| crystal | space group | case | lab value | method | remark | result |
|---|---|---|---|---|---|---|
| BeMgSn2As4 | I-42m | - | - | r2SCAN0 | - | average volume per atom 24 Å³ per atom |
| InGeS | R-3m | - | - | r2SCAN+rVV10 | - | ρ_calc 4.806 g/cc; average nearest-neighbour interatomic distance 2.496 Å; a-axis length 3.936 Å; unit-cell edge length c 33.92 Å; mean bond length between the S site and its 3 nearest neighbours 2.531 Å |
| CaAgGa3 | I-4m2 | - | - | vdW-DF3-opt1 | - | electronic density of states near the Fermi level (within about 0.2 eV) 0.348 states/eV per atom |
| MgY2F8 | C2/m | +3% uniaxial strain along [010], other dimensions held | - | r2SCAN+D3(BJ)-ATM | - | min. optical phonon freq. at Γ (imag. as negative) 114.5 cm⁻¹; mean clamped-ion dielectric constant 2.243; long-wavelength refractive index n_∞ averaged over polarisation directions 1.498 |
| Ti10PbSi | C2/m | - | - | DFT (PBEsol) | doubtful: it relaxed to a cell whose proportions differ from the given one's by over 8% | electronic density of states near the Fermi level (within about 0.4 eV) 1.323 states/eV per atom; G_VRH 33.76 GPa; VRH-averaged elastic modulus E 92.64 GPa; frequency of the highest optical mode at Γ in the computed cell 291.4 cm⁻¹; mixing enthalpy with respect to Cmmm Ti5Si and Cmmm Ti5Pb 26.70 meV/atom; Hill-averaged Poisson ratio 0.372 |
| BaCuGa | P4/nmm | - | - | MACE-MPA-0 (machine-learned potential) | - | min. optical phonon freq. at Γ (imag. as negative) -27.07 cm⁻¹ |
| LiO | P42/mnm | at 5 GPa | LiO (P63/mmc) at ambient pressure: optical gap 3.0 eV (powder, 295 K, UV/Vis diffuse reflectance) | DFT (r2SCAN) | - | theoretical minimum direct energy gap 4.123 eV |
| Cu2ZnPbSe4 | I-4 | - | - | HISS | doubtful | theoretical band gap E_g 0.6 eV |
| CdZnAl2In2O8 | Cm | - | - | DFT (PBEsol) | - | K_0 159 GPa |
| Sc2NiZn | Amm2 | - | - | WC | - | electronic density of states near the Fermi level (within about 0.2 eV) 0.876 states/eV per atom; mean Fermi velocity ⟨v_F⟩ 2.454 10⁵ m/s |
| SC16 gallium arsenide | - | - | - | SevenNet-l3i5 (machine-learned potential) | - | min. optical phonon freq. at Γ (imag. as negative) 59.74 cm⁻¹ |
| CaCdCu4 | F-43m | - | - | PET-MAD-S 1.6 (machine-learned potential) | - | heat of formation -0.1 eV atom⁻¹ |
| Ba2Au2Ag2Sn3Ge | C2 | - | - | DFT (r2SCAN) | - | K_0 60 GPa |
| Sn5Se4Te | I4/mmm | - | - | PET-MAD-S 1.6 (machine-learned potential) | without LO-TO splitting | highest phonon wavenumber at q = 0 (without LO–TO splitting) 141 cm⁻¹ |
| BiSbTe5 | Cm | -2% uniaxial strain along [010] | - | r2SCAN+D3(BJ) | - | E_strain 2.343 meV/atom; longitudinal stress in uniaxial tension (+) or compression (−) -1.014 GPa |
| copper(I) tetracyanoborate | P-43m | uniaxial strain ε = -3% along [001] | - | optB88-vdW | - | E_strain 0.434 meV/atom; longitudinal stress in uniaxial tension (+) or compression (−) -0.291 GPa |
| TiRe3S5Te3 | P3m1 | - | - | GAM | doubtful: it includes the strain energy of another functional's geometry | heat of formation 0.0 eV atom⁻¹ |
| MgYPdCu | F-43m | - | - | hybrid DFT (HSE06) | - | theoretical band gap E_g 0.0 eV |
| Mg2Cd3ZnS6 | C222 | - | - | DFT (PBEsol) | without LO-TO splitting | highest phonon wavenumber at q = 0 (without LO–TO splitting) 358 cm⁻¹ |
| NbIr2Cu | P4/mmm | - | - | DFT (r2SCAN) | - | ρ_calc 15.64 g/cc; average nearest-neighbour interatomic distance 2.691 Å; a-axis length 3.983 Å; unit-cell edge length c 3.621 Å; mean bond length between the Ir site and its 12 nearest neighbours 2.733 Å |
| lithium thiogallate | I-42d | with the lattice vectors of LiAlS2 | - | DFT (PBEsol) | - | static k value 8 |
| SnGeSTe | Cm | - | - | DFT (PBEsol) | - | average volume per atom 25 Å³ per atom |
| Mo2GeSi3 | Amm2 | - | - | r2SCAN+rVV10 | - | heat of formation -0.4 eV atom⁻¹ |
| VCoGe | P63/mmc | -1.6% equibiaxial strain in (0001) | - | DFT (r2SCAN) | - | E_strain 8.738 meV/atom; mean in-plane normal stress in the tension-positive convention -7.060 GPa |